DFT results

3R-WSe2, +1% biaxial strain in the (0001) plane, other dimensions held by RS-DDH -> theoretical minimum direct band gap 1.873 eV; vs measured: unstrained WSe2 (P63/mmc): smallest direct gap 1.62 eV (300 K, piezoreflectance)
orthorhombic Sn3Si2Ge (No. 44) by DFT (LDA) -> B0 63 GPa
SrCaZn2Cl8 (I-4), +1.8% shear strain between [001] and [110] by DFT-HSE06 -> theoretical band gap 5.94 eV
trigonal IrSF (No. 156), at 4 GPa by HSE06+D3 -> a-axis length 3.327 Å, c lattice constant 4.536 Å, density 9.290 g/cm3, mean NN distance 2.236 Å, shortest Ir nearest-neighbour distance 2.234 Å, distance from Ir to its farthest first-shell neighbor 2.240 Å
trigonal NiNbTe (No. 156) by BEEF-vdW -> ΔEf 0.11 eV per atom
monoclinic ordered Ga0.25Al0.75N (No. 12) by DFT-PBEsol -> average volume per atom 8.6 Å³ per atom
MgCoGe (P4/nmm) by DFT-r2SCAN -> electronic density of states near the Fermi level (within about 0.2 eV) 0.481 states/eV per atom
hexagonal ScMoC2 (No. 194) by DFT-PBEsol (remark: doubtful) -> intrinsic resistivity at 300 K 99.9 μΩ cm
Sn2GeSSe5 (P3m1), +3.6% shear strain between [11-20] and [1-100] by r2SCAN+D3(BJ) -> mean NN distance 2.606 Å, shortest Sn nearest-neighbour distance 2.665 Å, distance from Sn to its farthest first-shell neighbor 2.703 Å
tetragonal ordered Sc0.5In0.5N (No. 129) by DFT-r2SCAN -> directionally averaged hole effective mass (harmonic mean) 0.508 mₑ
cubic Mn3CdN (No. 221) by DFT-r2SCAN (remark: not the ground state) -> density 7.280 g/cm3, mean NN distance 2.193 Å, a-axis length 4.050 Å, avg. NN distance at the Cd site (12 neighbors) 2.864 Å
tetragonal Ti4IrPt (No. 123) by MACE-MPA-0 (machine-learned potential) -> B0 199 GPa